{"formula": "Mo4TaTi", "sg": "Cmmm, #65", "case": "v_Mo⁰ center (site 2 of 2), 36-atom cell", "xc": "PBEsol+DMFT", "long-time d-shell moment in the paramagnet (maximum over sites) [μ_B]": 0.110, "maximum equal-time d-shell moment [μ_B]": 1.768}
{"formula": "1T-HfS2", "case": "Ge_S center, 5.56% Ge", "xc": "r2SCAN meta-GGA", "remark": "doubtful: the moment doesn't fit the electron count, so bands are partly filled on this k-mesh", "net μ_spin per cell [μ_B]": 1.482, "largest atomic spin magnetic moment [μ_B]": 0.430}
{"formula": "As2SSe2", "sg": "P-1, #2", "case": "Li_i⁰ center, 50-atom cell, from the pure elements", "xc": "HSE06+D3(BJ)", "remark": "doubtful: it includes the strain energy of another functional's geometry", "defect formation energy [eV]": -1.33}
{"formula": "Mg14MnBi", "sg": "P-6m2", "case": "neutral Mn-on-Mg antisite (next to 1 Bi, 10 Mg and 1 Mn), 32-atom cell, from the pure elements", "xc": "r2SCAN meta-GGA", "defect formation energy [eV]": 0.28}
{"formula": "GaAuTe2", "sg": "P1, #1", "case": "v_Te⁰ center (site 4 of 4), 32-atom cell", "xc": "HSE06+D3(BJ)", "calculated widest DOS gap near the Fermi level EF [eV]": 0.667, "calculated occupied-unoccupied gap [eV]": 0.667}
{"formula": "Ba2CN2Br2", "sg": "C2/m, #12", "case": "(010) face, 4.6 Å film", "xc": "HSE06 hybrid DFT", "calculated Eg [eV]": 4.08}
{"formula": "Sn2GeSi5", "sg": "P3m1", "case": "neutral Si interstitial, 64-atom cell, from the pure elements", "xc": "DFT-LDA", "remark": "doubtful: it includes the strain energy of another functional's geometry", "defect formation energy [eV]": 1.88}
{"formula": "HgCd2SSe2", "sg": "I-4m2, #119", "case": "(100) face, 6.4 Å film", "xc": "PBEsol+D3", "E_vac − E_VBM [eV]": 5.51}
{"formula": "CuPS", "sg": "Pnma, #62", "case": "(010) face, 5.3 Å film", "xc": "HSE03", "remark": "doubtful: this k-mesh is coarse for a metal", "electron affinity (EA) [eV]": 3.43}
{"formula": "β-TaNO", "xc": "r2SCAN meta-GGA", "lattice constant a [Å]": 4.971, "b lattice parameter [Å]": 5.035, "lattice parameter c [Å]": 5.186, "angle between the a and c axes of the conventional cell [degrees]": 99.63, "measured": "a = 4.967, b = 5.035, c = 5.183 Å (baddeleyite (monoclinic), 300 K, powder XRD, on the paper's own axes)"}
{"formula": "Mo3CrC2N2", "sg": "P3m1, #156", "case": "v_Mo⁰ center (next to 6 C), 32-atom cell", "xc": "TASK", "DOS within ~0.4 eV of EF [states/eV per atom]": 0.281}
{"formula": "GaTa4GeC2", "sg": "P-6m2, #187", "xc": "r²SCAN+SOC", "remark": "doubtful: it includes the strain energy of another functional's geometry", "ΔEf [eV/atom]": -0.57}
{"formula": "Ca2ZrSnN4", "sg": "P2/m", "case": "neutral Ca interstitial, 32-atom cell, from the pure elements", "xc": "HSE06 hybrid DFT", "remark": "doubtful: it includes the strain energy of another functional's geometry", "defect formation energy [eV]": 7.07}
{"formula": "Al3FeLa3Si2", "sg": "P-62m, #189", "xc": "DFT (PBEsol)", "C33 [GPa]": 157.8, "C44 [GPa]": 83.01, "Poisson's ratio (Hill)": 0.243, "longitudinal wave velocity of the polycrystalline aggregate [km/s]": 5.228, "speed of sound (shear waves, polycrystal) [km/s]": 3.047, "Debye temperature (elastic) [K]": 366.0}
{"formula": "MnFe5Ni4", "sg": "P4mm", "case": "(110) surface, 3.4 Å film", "xc": "DFT (PBEsol)", "DOS within ~0.2 eV of EF [states/eV per atom]": 1.099, "spin polarization ratio near the Fermi energy [%]": -59.65, "largest atomic spin magnetic moment [μ_B]": 3.750}
{"formula": "WAl12", "sg": "Im-3", "case": "V substituting for W, 1 in 4", "xc": "r2SCAN meta-GGA", "remark": "doubtful", "ΔE_sub [eV]": 0.03}
{"formula": "RhSb3Se6S2", "sg": "C2/m, #12", "xc": "rev-vdW-DF2", "ΔEf [eV/atom]": -0.26}
{"formula": "Pd12In3Sb", "sg": "P4/mmm", "case": "neutral Pd vacancy (site 5 of 5), 32-atom cell", "xc": "r2SCAN meta-GGA", "DOS within ~0.4 eV of EF [states/eV per atom]": 0.565}
{"formula": "WMoZrO8", "sg": "Cc, #9", "xc": "MS0", "me* [m0]": 2.02}
{"formula": "Ni2KTeSe", "sg": "Cmcm, #63", "xc": "SevenNet-0 (machine-learned potential)", "highest zone-center phonon frequency of the computed cell [cm^-1]": 257.5}
{"formula": "Au2Rb4O", "sg": "C2/m, #12", "case": "(010) face, 6.5 Å film", "xc": "HSE06 hybrid DFT", "γ_surf [J/m2]": 0.13}
{"formula": "rock-salt InTe", "case": "Zr_In center, 1 in 16", "xc": "HSE06 hybrid DFT", "DOS within ~0.4 eV of EF [states/eV per atom]": 0.375}
{"formula": "InRbP", "sg": "C2/m, #12", "case": "(010) face, 4.2 Å film", "xc": "DFT (PBEsol)", "electron affinity (EA) [eV]": 1.71}
{"formula": "Al4ZnNi", "sg": "Fddd, #70", "case": "Si_Al center, 1 in 16", "xc": "HISS", "DOS within ~0.4 eV of EF [states/eV per atom]": 0.225}